Relaxed structures from a DFT study of Pd on Ca's site in CaF2 (Fm-3m)

They can include metastable forms and reference structures, such as a clean host or a free molecule. Learned potentials proposed many of the starting structures, and made any amorphous part.

A periodic cell (Ca19F40Pd, charge -2), relaxed in HSE06:
60
Lattice="-2.7192 5.4383 8.1575 8.1575 5.4383 2.7192 -8.1575 5.4383 -2.7192" pbc="T T T"
F -6.574 6.996 -1.124
Pd 0.047 0.116 0.038
Ca -2.7 2.694 -0.012
Ca -5.437 5.437 -0.008
Ca 0.006 5.446 0.006
Ca -2.694 8.197 -0.011
F -4.082 4.069 1.327
F -1.368 4.125 1.313
F -4.081 6.809 1.324
F -1.37 6.775 1.312
F 1.316 4.122 1.381
F 4.005 4.095 1.387
F 1.314 6.769 1.381
F 3.998 6.793 1.389
F -4.157 9.53 1.362
F -6.793 6.784 1.462
F -1.542 9.361 1.543
F 1.553 9.348 1.567
Ca -0.012 2.693 2.711
Ca -2.715 5.441 2.67
Ca 2.671 5.444 2.726
Ca -5.432 8.158 2.725
Ca -0.011 8.194 2.711
Ca -2.697 10.877 2.718
F -9.321 9.359 3.905
F -1.374 4.093 4.002
F -4.072 6.784 3.997
F -1.384 6.79 3.991
F 1.326 4.069 4.094
F 1.317 6.809 4.094
F 3.988 6.782 4.081
F -6.708 9.531 4.086
F -4.033 9.508 4.074
F -4.025 12.249 4.075
F -1.334 9.531 4.167
F 1.362 9.533 4.174
F -1.326 12.229 4.177
F 6.576 6.995 4.296
Ca 2.724 8.157 5.442
Ca -5.378 10.881 5.443
Ca -0.01 5.439 5.451
Ca -2.697 8.131 5.459
Ca 0.007 10.879 5.5
Ca -2.696 13.634 5.461
F -4.269 6.977 6.597
F -1.126 6.997 6.586
F 4.087 9.532 6.722
F 1.462 6.783 6.808
F -6.706 9.534 6.781
F 1.377 9.508 6.848
F -4.022 9.557 6.787
F -6.698 12.231 6.78
F -4.021 12.212 6.785
F 1.375 12.248 6.85
F -1.339 9.563 6.856
F -1.336 12.214 6.856
Ca -0.007 8.132 8.179
Ca 2.735 10.878 8.183
Ca -0.009 13.634 8.181
F 3.916 9.368 9.342

A periodic cell (Ca19F40Pd, charge -1, net moment 1 μB), relaxed in HSE06:
60
Lattice="-2.7192 5.4383 8.1575 8.1575 5.4383 2.7192 -8.1575 5.4383 -2.7192" pbc="T T T"
F -6.683 6.904 -1.211
Ca -2.728 2.713 -0.015
Ca -5.436 5.434 -0.008
Ca -2.705 8.178 -0.033
F -4.091 4.072 1.336
F -1.374 4.136 1.329
F -4.081 6.806 1.327
F -1.346 9.549 1.328
F 1.324 4.1 1.351
F 4.014 4.075 1.374
F -6.807 6.785 1.42
F -1.376 6.831 1.351
F 1.321 6.76 1.358
F 4.012 6.78 1.373
F -4.077 9.516 1.356
F 1.499 9.406 1.472
Ca -0.012 2.708 2.716
Ca -2.725 5.444 2.689
Ca 2.687 5.434 2.716
Ca -5.434 8.15 2.715
Ca 0.006 8.174 2.696
Ca -2.706 10.884 2.696
F -1.376 4.085 4.027
F -4.08 6.781 4.024
F -9.4 9.359 3.953
F 1.355 4.074 4.081
F -1.371 6.793 4.084
F 1.33 6.793 4.078
F 4.019 6.783 4.072
F -6.753 9.518 4.073
F -4.062 9.509 4.067
F -1.361 9.509 4.06
F 1.346 9.518 4.123
F -4.083 12.228 4.063
F -1.36 12.216 4.117
F 6.666 6.943 4.192
Ca -0.027 5.415 5.447
Ca -2.739 8.13 5.445
Ca 2.704 8.153 5.433
Ca -5.418 10.869 5.426
Ca -2.719 13.591 5.433
Ca -0.009 10.86 5.456
F -4.231 6.896 6.673
F 4.078 9.517 6.728
F -1.387 6.753 6.815
F 1.344 6.785 6.786
F -6.745 9.521 6.769
F -4.056 9.539 6.786
F -1.356 9.469 6.792
F 1.35 9.5 6.817
F -6.746 12.226 6.77
F -4.057 12.2 6.794
F -1.359 12.164 6.818
F 1.359 12.23 6.811
Ca -2.726 10.869 8.149
Ca -0.025 8.124 8.174
Ca 2.703 10.867 8.155
Ca -0.009 13.588 8.16
F 3.952 9.399 9.355
Pd 5.433 10.87 10.871

A periodic cell (Ca19F40Pd, charge +1, net moment 1 μB), relaxed in DD-RSH-CAM:
60
Lattice="-2.7192 5.4383 8.1575 8.1575 5.4383 2.7192 -8.1575 5.4383 -2.7192" pbc="T T T"
Pd -8.158 5.438 -2.718
F -4.185 4.068 -1.352
F -6.573 7.086 -1.15
Ca -2.785 2.779 0.018
Ca 0.001 5.439 0.001
Ca -5.425 5.546 0.036
Ca -2.737 8.11 -0.028
F -1.341 9.503 1.199
F 1.157 9.957 1.242
F -4.087 4.102 1.333
F -1.383 3.982 1.405
F 4.005 4.104 1.372
F 1.327 4.255 1.38
F -4.067 6.805 1.419
F -1.34 6.76 1.383
F 1.4 6.988 1.355
F -4.06 9.511 1.375
F -6.807 6.823 1.454
Ca 2.751 5.458 2.733
Ca -0.029 8.165 2.714
Ca -2.735 10.822 2.721
Ca 0.08 2.783 2.78
Ca -2.711 5.425 2.75
Ca -5.429 8.152 2.751
F 7.196 6.591 3.94
F -1.38 9.501 4.036
F 1.349 9.529 3.979
F -4.116 12.193 4.041
F -1.384 12.23 3.967
F 1.399 4.124 4.117
F -1.336 6.816 4.123
F 1.382 6.818 4.06
F 4.203 6.805 4.078
F -6.921 9.511 4.081
F -4.099 9.498 4.099
F -1.333 4.086 4.192
F -4.066 6.787 4.179
F -9.913 9.726 4.218
Ca 0.018 5.495 5.438
Ca -2.688 8.152 5.444
Ca 2.711 8.165 5.408
Ca -5.468 10.858 5.426
Ca -0.006 10.892 5.409
Ca -2.798 13.534 5.38
F 1.35 9.512 6.74
F 4.089 9.493 6.705
F 1.343 6.806 6.784
F -4.117 9.328 6.804
F -1.377 9.556 6.776
F -4.045 12.061 6.778
F -6.723 12.212 6.787
F 1.37 12.214 6.826
F -1.334 12.335 6.753
F -3.874 6.36 6.916
F -1.377 6.813 6.961
Ca 2.708 10.771 8.123
Ca 0.069 13.538 8.141
Ca 0.021 8.207 8.187
F 3.855 9.23 9.309
F 1.469 12.248 9.512

A periodic cell (Ca19F40Pd, charge -2), relaxed in DD-RSH-CAM:
60
Lattice="-2.7192 5.4383 8.1575 8.1575 5.4383 2.7192 -8.1575 5.4383 -2.7192" pbc="T T T"
F -6.555 7.016 -1.105
Ca -2.707 2.705 -0.013
Ca -5.434 5.442 -0.002
Ca 0.005 5.446 0.004
Ca -2.7 8.186 -0.012
Pd 0.061 0.131 0.053
F -4.086 4.072 1.324
F -1.367 4.126 1.309
F -4.081 6.809 1.323
F -1.372 6.769 1.305
F 1.309 4.123 1.381
F 4.003 4.095 1.391
F 1.309 6.764 1.38
F 3.997 6.79 1.394
F -4.164 9.532 1.363
F -6.794 6.779 1.467
F -1.56 9.345 1.558
F 1.578 9.322 1.591
Ca -0.011 2.701 2.715
Ca -2.714 5.44 2.666
Ca 2.666 5.44 2.724
Ca -5.434 8.156 2.725
Ca -0.015 8.184 2.716
Ca -2.705 10.876 2.725
F -9.308 9.344 3.89
F -1.375 4.097 3.997
F -4.072 6.782 3.989
F -1.389 6.79 3.984
F 1.325 4.068 4.095
F 1.316 6.806 4.095
F 3.977 6.781 4.079
F -6.703 9.534 4.086
F -4.034 9.508 4.073
F -4.026 12.246 4.073
F -1.331 9.536 4.17
F 1.361 9.534 4.18
F -1.318 12.23 4.18
F 6.551 7.015 4.317
Ca -0.002 5.435 5.444
Ca -2.699 8.143 5.449
Ca 2.724 8.157 5.446
Ca -5.374 10.881 5.441
Ca 0.007 10.88 5.505
Ca -2.695 13.626 5.455
F -4.282 6.991 6.582
F -1.106 7.018 6.56
F 4.089 9.53 6.717
F 1.466 6.783 6.811
F -6.704 9.538 6.777
F -4.019 9.559 6.786
F -6.695 12.229 6.774
F -4.016 12.21 6.78
F 1.377 9.509 6.85
F -1.338 9.564 6.864
F -1.335 12.209 6.861
F 1.376 12.247 6.851
Ca -0.001 8.139 8.18
Ca 2.731 10.877 8.174
Ca -0.003 13.623 8.178
F 3.904 9.358 9.332

A periodic cell (Ca19F40Pd), relaxed in DD-RSH-CAM:
60
Lattice="-2.7192 5.4383 8.1575 8.1575 5.4383 2.7192 -8.1575 5.4383 -2.7192" pbc="T T T"
F -6.8 6.764 -1.355
F -4.102 6.832 -1.351
Ca -2.821 2.79 -0.022
Ca -5.439 5.407 0.014
Ca 0 5.403 -0.001
Ca -2.681 8.18 0.018
F -1.378 4.006 1.341
F -4.092 4.09 1.338
F 1.363 6.723 1.341
F -6.804 6.822 1.331
F 1.342 4.006 1.378
F 4.032 4.128 1.373
F -1.341 6.724 1.363
F -4.079 6.801 1.378
F -4.147 9.537 1.358
F -1.501 9.387 1.508
F 1.511 9.388 1.5
Ca -2.719 5.46 2.713
Ca 2.715 5.46 2.718
Ca -5.439 8.157 2.718
Ca 0.02 8.182 2.68
Ca -2.734 10.845 2.716
Ca -0.021 2.789 2.821
F -9.375 9.387 3.927
F -1.373 4.129 4.03
F 1.339 4.09 4.09
F -4.07 6.822 4.105
F -1.35 6.832 4.102
F 1.378 6.801 4.079
F 4.107 6.821 4.071
F 6.793 6.764 4.075
F -6.729 9.536 4.078
F -4.057 9.529 4.064
F 1.36 9.536 4.146
F -1.346 9.567 4.124
F -4.098 12.24 4.076
F -1.369 12.27 4.053
Ca -2.698 8.23 5.335
Ca 0.016 5.406 5.439
Ca 2.719 8.155 5.436
Ca -5.433 10.898 5.435
Ca 0.001 10.899 5.44
Ca -2.736 13.617 5.474
F 4.08 9.537 6.729
F -4.075 6.763 6.791
F -1.353 6.763 6.799
F 1.333 6.822 6.803
F -4.06 9.444 6.778
F -1.339 9.445 6.815
F 1.374 9.53 6.818
F -6.75 9.568 6.784
F -4.083 12.161 6.814
F -1.377 12.161 6.794
F 1.362 12.238 6.779
Ca 2.721 10.845 8.142
Ca -0.037 13.619 8.139
Pd -2.718 6.564 8.157
Ca 0.103 8.227 8.177
F 3.929 9.386 9.373
F 1.385 12.27 9.506
